DFT results

According to optB88-vdW, Te-site Sb (site 2 of 4) in trigonal Se4 Ta1 Te4 W3 (P3m1, #156) (1/12 substitution) (remark: doubtful: it includes the strain energy of another functional's geometry) has a substitution energy of 1.18 eV. At the GGA-PBE level, a film, in (010) orientation, of iron diantimonide (FeSb2) (ca. 10 Å thick, outermost antimony exchanged for arsenic) shows a mean nearest-neighbor separation of 2.464 Å, an out-of-plane distance between the outermost atoms of 7.894 Å and a distance from a substituted site to the nearest host atom in the film of 2.343 Å. At the GGA-PBE level, rhombohedral Ga1 In1 O6 Sc2 (R3, #146) shows a crystal density of 5.216 g/cm^3, a mean nearest-neighbor separation of 2.037 Å, a length of lattice vector a of 5.330 Å, a lattice constant c of 14.38 Å, a mean nearest-neighbour (NN) distance of indium for a coordination number of 6 of 2.223 Å and a mean nearest-neighbour (NN) distance of gallium for a coordination number of 6 of 2.053 Å. At the r²SCAN level, monoclinic Al2 In3 N6 Sc1 (Cm, #8) shows an electron effective mass of 0.22 m_e. According to GGA-PBEsol, Si-site Ga (site 3 of 4) in orthorhombic Hf1 Si4 Ti1 (Amm2, #38) (12.5% Ga doping) has a length of lattice vector a of 3.606 Å, a cell length b of 3.612 Å, a lattice constant c of 13.88 Å, a ⟨d⟩ from the doped site to its 8 NNs of 2.658 Å and a volume change per atom of 0.999 %. At the PBE+D3 level, the (111) surface of Cu (Fm-3m) (22.7 Å film) shows a DOS within ~0.2 eV of EF of 0.304 states/eV per atom. At the GGA-PBEsol level, the rhombohedral As5 Ga3 In2 (11-20) surface (R3m, #160) (film thickness 6.2 Å) shows an ionisation energy of 4.99 eV. At the MACE-MPA-0 (machine-learned potential) level, monoclinic Bi1 O2 Se2 Ta1 (Pm, #6) (remark: doubtful: it relaxed to a cell whose proportions differ from the given one's by over 8%) shows an average volume per atom of 22.6 Å³ per atom. At the GGA-PBEsol level, the orthorhombic tungsten phosphide (100) surface (film thickness 11.5 Å) (remark: doubtful: it includes the strain energy of another functional's geometry) shows a surface energy γ of 2.52 J/m². According to GGA-PBEsol, the orthorhombic Bi1 Cl1 O2 Sr1 (100) surface (Cmcm, #63) (film thickness 5.7 Å) has an E_vac − E_CBM of 3.81 eV. At the SevenNet-0 (machine-learned potential) level, the trigonal Cd1 Hg1 S2 (11-20) surface (P3m1, #156) (film thickness 4.2 Å) shows a surface energy γ of 0.16 J/m². According to GGA-PBEsol, the orthorhombic N2 V1 W1 (100) surface (Imm2, #44) (film thickness 5.6 Å) has a DOS within ~0.2 eV of EF of 0.682 states/eV per atom. At the GGA-PBEsol level, rhombohedral Al1 O3 Ti1 (R3c, #161) shows a crystal density of 4.299 g/cm^3, a mean nearest-neighbor separation of 1.900 Å, a length of lattice vector a of 4.963 Å, a lattice constant c of 13.34 Å and a mean nearest-neighbour (NN) distance of titanium for a coordination number of 6 of 2.041 Å. At the HSE level, cubic Eu3 O12 Sb5 (I-43m, #217) shows a calculated gap between the highest occupied and lowest unoccupied levels of 2.156 eV and a maximum local spin moment of 5.891 Bohr magnetons. According to LDA, neutral Si on the Ge site (next to 2 Ge and 2 Si) in orthorhombic Ge2 Si1 (F222, #22) (-1% biaxial strain in the (110) plane (cubic {100}), 30-atom supercell, Si-rich conditions) (remark: doubtful: it includes the strain energy of another functional's geometry) has an E_f of 0.02 eV. According to GGA-PBEsol, the cubic double perovskite BYNO (110) surface (film thickness 11.9 Å) has an ionisation energy of 5.26 eV. According to LDA, Sb-site Si (next to 3 Ge and 1 Hg) in rhombohedral Ge1 Hg1 Sb2 (R3m, #160) (7.14% Si doping) has a DOS within ~0.4 eV of EF of 0.325 states/eV per atom. At the r²SCAN level, the orthorhombic Si3 Sn1 (100) surface (Pmn21, #31) (H-terminated 4.0 Å slab) shows an ionisation energy of 5.19 eV. At the PW91 level, the wurtzite magnesium telluride (10-10) surface (film thickness 8.0 Å) shows an ionisation energy of 5.89 eV. At the PET-OMat-S (machine-learned potential) level, orthorhombic Si4 Ti1 V1 (Amm2, #38) shows a heat of formation of -0.43 eV atom⁻¹. At the PET-OMat-S (machine-learned potential) level, Ru2Sb2TeS (P21) shows a lowest zone-center optical phonon frequency (negative if imaginary) of 86.33 cm-1. According to GGA-PBE, metallic rhodium (Rh) has an average volume per atom of 14.0 Å³ per atom. Measurements on it find a volume of 13.75 Å³/atom (diffraction). According to GGA-PBEsol, hexagonal Ca1 Mg4 Y1 (P-6m2, #187) has a DOS within ~0.4 eV of EF of 0.838 states/eV per atom. At the vdW-DF-C09 level, a neutral vacant Ge site (site 2 of 2) in trigonal C1 Ge2 Sn3 (P3m1, #156) (24-atom supercell) shows a DOS within ~0.4 eV of EF of 0.311 states/eV per atom. At the RPBE level, Sn substituting for As in rock-salt LaAs (Fm-3m) (25% Sn) (remark: doubtful) shows a DOS within ~0.4 eV of EF of 0.423 states/eV per atom. According to vdW-DF-cx, the tetragonal Mo1 Ni1 (101) surface (P4/mmm, #123) (film thickness 10.7 Å) (remark: doubtful: it includes the strain energy of another functional's geometry) has a surface energy γ of 2.86 J/m². At the SCAN level, the (001) surface of thenardite (Na2SO4) (Fddd) (15.4 Å film) shows an E_vac − E_CBM of 1.83 eV. According to GGA-PBEsol, a film, in (11-20) orientation, of Al1 Ga1 N2 (ca. 8 Å thick) has a calculated Eg^dir of 2.065 eV. At the rev-vdW-DF2 level, an ultrathin sheet of CdI2-type germanium diiodide (P-3m1, #164) (1L) shows an E_vac − E_CBM of 3.92 eV. At the rev-vdW-DF2 level, an ultrathin sheet of rhombohedral boron nitride (layer count 3) shows an energy of cleavage of 0.39 J/m². At the GGA-PBEsol level, O-site N (site 6 of 6) in orthorhombic Hf1 O8 Zr3 (Pmm2, #25) (1/16 substitution) (remark: doubtful: it includes the strain energy of another functional's geometry) shows a substitution energy of 5.26 eV. At the GGA-PBE level, the (100) surface of Zr2SnSiO8 (I-4m2) (6.8 Å film) shows an E_vac − E_CBM of 4.79 eV.